## CrV2NbN4 (space group C2/m)
PBEsol+SOC results
net spin moment: 0.33 μB/atom

## Mn3Ge (manganese germanide) (space group Pm-3m, no. 221)
GGA-PBEsol results
density of states N(E) averaged over approximately E_F ± 0.2 eV: 1.125 states/eV per atom
Fermi velocity averaged over the Fermi surface: 1.858 10⁵ m/s
spin polarization near the Fermi level: 62.01 %
largest local spin magnetic moment μ_spin: 1.672 μ_B
magneto-crystalline anisotropy energy per atom (positive values indicate an easy axis): 0.000 meV/atom
E_MCA/V (easy axis positive): 0.000 MJ/m³
measured: Mn3Ge (D0_22, I4/mmm): magnetic anisotropy constant 0.91 MJ/m³ (298 K); Mn3Ge (hexagonal, P63/mmc): ordered moment 2 μB (for Mn, neutron diffraction)

## Y5P (yttrium phosphide) (space group R-3m, no. 166)
LDA results
density of states N(E) averaged over approximately E_F ± 0.2 eV: 1.316 states/eV per atom

## RaMgBiH (space group P3m1)
GGA-PBEsol results
remark: without LO-TO splitting
highest-frequency Γ mode without LO–TO splitting: 999 cm-1

## intermetallic Pd2Cd (space group C2/m, no. 12)
GGA-PBEsol results
θ_D from the mean sound velocity: 275.9 K

## TiSn (space group I4/mmm)
r²SCAN results
mass density: 6.396 g/cm^3
nearest-neighbor distance averaged over all atoms: 2.841 Å
unit-cell parameter a: 3.369 Å
unit-cell parameter c: 15.24 Å
Ti-site bond length averaged over the 13 nearest neighbours: 3.023 Å

## Hf2TiGeO8 (space group Cmmm, no. 65)
DD-RSH-CAM results
calculated minimum direct energy gap: 4.443 eV

## Ni10HgAu (space group C2/m), +6.75% shear strain between [010] and [100]
r²SCAN results
remark: doubtful
energy difference ΔE with respect to the unstrained lattice: 19.41 meV/atom
shear stress component: 7.714 GPa

## A15 Nb3Sn (space group Pm-3n, no. 223), biaxial ε_∥ = -2%, (110) plane
r2SCAN-L results
remark: doubtful: the cells may differ in a second way, such as a distortion that only some of them made, so their differences needn't come from the stated change
density of states N(E) averaged over approximately E_F ± 0.2 eV: 1.234 states/eV per atom

## Cr3NbZr2N6 (chromium niobium zirconium nitride) (space group P3m1, no. 156)
HSE results
calculated VBM–CBM gap: 0.00 eV

## FeBi3O7 (space group C2221)
AM05 results
remark: not the ground state
density of states N(E) averaged over approximately E_F ± 0.4 eV: 0.311 states/eV per atom
spin polarization near the Fermi level: 15.14 %
largest local spin magnetic moment μ_spin: 2.209 μ_B

## CsRbLi4As2 (space group Pmm2)
SG4 results
G_Hill: 12.04 GPa
E_VRH: 29.99 GPa
Poisson's ratio from the Hill-averaged bulk and shear moduli: 0.245
aggregate compressional wave velocity V_P: 3.320 km/s
v_t (polycrystal): 1.929 km/s

## C2H4FNS (space group P-1, no. 2)
PET-OMAD-S+D3(BJ) (machine-learned potential) results
atomic volume: 10.8 Å^3/atom

## Nb2Co4Si3 (niobium cobalt silicide) (space group P-3m1, no. 164), cell parameters taken from Nb2Co4Al3
r²SCAN results
remark: doubtful
orbital moment m_orb of the most strongly magnetic element: 0.040 μ_B

## Ti2PSb (space group P63/mmc, no. 194), +2% [11-20] uniaxial strain, lateral dimensions fixed
MVS results
reflectivity at 589 nm: 42.85 %
n(589 nm): 3.105
absorption index k at 589 nm: 2.209
n(193 nm): 1.893
absorption index k at 193 nm: 2.033

## CoGeNi2Si4 (space group Pmm2)
r²SCAN results
remark: doubtful: the average over energy may be far from the value at the Fermi level itself, and can even change the other way
density of states N(E) averaged over approximately E_F ± 0.2 eV: 0.406 states/eV per atom

## YGeSi (space group Cmcm, no. 63)
GGA-PBEsol results
bulk modulus B_0: 84 GPa

## W2MoSi2 (tungsten molybdenum silicide) (space group P4/mbm, no. 127)
r²SCAN results
calculated VBM–CBM gap: 0.00 eV

## intermetallic Sc4AgNi2Hg (space group R-3m, no. 166)
r2SCAN+rVV10 results
density of states N(E) averaged over approximately E_F ± 0.2 eV: 0.661 states/eV per atom

## NpCuPO (space group P4/nmm, no. 129)
r²SCAN results
density of states N(E) averaged over approximately E_F ± 0.2 eV: 1.355 states/eV per atom
spin polarization near the Fermi level: 94.73 %
largest local spin magnetic moment μ_spin: 3.364 μ_B

## intermetallic FeNi8Ag2 (space group C2/m, no. 12)
r²SCAN results
density of states N(E) averaged over approximately E_F ± 0.4 eV: 0.849 states/eV per atom
spin polarization near the Fermi level: -65.88 %
largest local spin magnetic moment μ_spin: 3.108 μ_B

## Cs2NaScCl6 double perovskite (space group Fm-3m, no. 225), biaxial ε_∥ = -1%, (001) plane
rSCAN results
remark: doubtful: the result may have an error that comes from the set-up or the analysis
conduction-band effective mass: 2.78 mₑ

## SrPbO3 (space group Pm-3m)
WC results
calculated VBM–CBM gap: 0.00 eV
measured: SrPbO3 (Pnma): band gap 1.76 eV (optical)

## Cd2Mg3S3Se2 (space group Imm2)
r²SCAN results
conduction-band effective mass: 0.22 mₑ